Simulation summary

According to r2SCAN+rVV10, MgAsTe (Pmn2₁, #31) has a N(E) within ~0.2 eV of EF of 0.420 states/eV per atom.
At the PBEsol level, CsAuMgTe2 (Cmme) shows a θD from elastic constants of 115.9 K.
At the MACE-MPA-0 (machine-learned potential) level, ordered In₀.₈Ga₀.₂P₀.₆As₀.₄ (R3m, #160) (uniaxial [112̄0] strain of +1.5%) shows a lowest zone-center optical phonon frequency (negative if imaginary) of 33.64 1/cm.
At the r2SCAN level, WCuPtNi (I4̄m2, #119) shows a N(E) within ~0.2 eV of EF of 0.717 states/eV per atom, an average vF of 2.982 10⁵ m/s, a Drude ħω_p (rms average over x, y and z) of 3.915 eV, an in-plane Drude plasma frequency of 4.588 eV, a ħω_p,c of 1.971 eV and a product of resistivity and electron mean free path, averaged over directions of 11.98 10⁻¹⁶ Ω m².
According to SevenNet-0 (machine-learned potential), AuIn (P6₃/mmc, #194) has an atomic volume of 23 Å3/atom.
At the r2SCAN level, Ga₄C₃ (R3̄m, #166) (biaxially strained by +0.8% in the (0001) plane) (remark: without LO-TO splitting) shows an ω_max(Γ) of 687 1/cm.
At the B1WC level, InGaP2 (Cmmm) (at 6 GPa) shows a calculated minimum direct band gap of 1.911 eV. Experimentally, InGaP2 (alloy, F-43m) at ambient pressure has a band gap of 1.9 eV (295 K).
At the PET-OMAD-S+D3(BJ) (machine-learned potential) level, ordered W₀.₅Mo₀.₅Se₂ (Cm, #8) (pressure: 6 GPa) (remark: without LO-TO splitting) shows an ω_max(Γ) of 356 1/cm.